In2Sc2YN5(010) surface [Imm2, #44], 6.9 Å film | PW91 (remark: doubtful: it includes the strain energy of another functional's geometry) | E_surf: 0.9 J/m²
Cu [Fm-3m] | DFT-PBEsol | a: 3.564 Å | mass density: 9.320 g/cm³ | avg. NN distance rNN: 2.520 Å | Cu–neighbour distance averaged over the 12 closest atoms: 2.520 Å [observed: a = 3.607 Å (fcc, X-ray diffraction), density = 8940 kg/m³ (annealed)]
Na2KAsO4(100) surface [I-42m, #121], 5.7 Å film | DFT (LDA) | CBM depth below vacuum: 2.6 eV
LaNaS2(110) surface [I41/amd, #141], 8.1 Å film | DFT-PBEsol | ionisation energy: 4.7 eV
Hf2GaSb3 [P-4m2], Hg substituting for Ga, 1 in 4 | DFT-PBEsol | substitution energy E_sub: 0.9 eV
NbTa2C3(001) surface [Immm, #71], 18.9 Å film | DFT-PBE | workfunction: 4.2 eV
rutile GeO2, neutral H interstitial, 24-atom cell, Ge-rich | MACE-MPA-0 (machine-learned potential) | formation energy: 0.3 eV
In2GaAlSe3S3 [P1] | PET-OMat-S (machine-learned potential) | aggregate shear-wave velocity VS: 2.011 km/s | Debye temperature ΘD from the average sound velocity: 239.1 K
Y2O3(0001) surface [R-3c, #167], 15.2 Å film | DFT (LDA) | theoretical Eg: 2.5 eV [observed: bulk Y2O3 (cubic, Ia-3): band gap = 5.6 eV]
ScAgKCsCl6 [F-43m, #216], Mg substitutional on Ag, 1 in 4 | DFT-PBE | substitution energy E_sub: -1.1 eV
NiAsSe [P213], (001) surface, 11.8 Å film | DFT-r2SCAN | workfunction: 5.0 eV
SnCu2Ag(010) surface [P21/m, #11], 4.3 Å film | DFT-r2SCAN (remark: doubtful: it includes the strain energy of another functional's geometry) | E_surf: 0.8 J/m²
ordered Ga0.5Al0.5P0.625As0.375 [Cm, #8], Sn substitutional on P (site 2 of 5), 1 in 10 | LAK (remark: doubtful: it includes the strain energy of another functional's geometry) | substitution energy E_sub: 3.0 eV
sphalerite-type CdTe(110) surface, 9.4 Å film | DFT-HSE06 | theoretical direct gap Eg,dir: 2.148 eV [observed: bulk CdTe (F-43m): band gap = 1.5 eV (bulk)]
ZrOs2 [P63/mmc], (10-10) surface, 13.4 Å film | DFT (LDA) (remark: doubtful: it includes the strain energy of another functional's geometry) | E_surf: 3.4 J/m²
AlGaO3 [R32, #155] | DFT-PBEsol | theoretical Eg: 4.1 eV [observed: AlGaO3 (alloy, R-3c): band gap = 6.45 eV (film, XPS energy-loss onset)]